Simulation summary

Within vdW-DF, BAs (boron arsenide) [P63/mmc] (under uniaxial strain of +3% in the [11-20] direction) (remark: without LO-TO splitting) is found to have a top zone-centre optical mode of 761 cm^-1. When unstrained BAs (zinc blende, F-43m) is measured, the highest zone-centre phonon is 698 cm⁻¹ (single crystal, 294 K, Raman spectroscopy).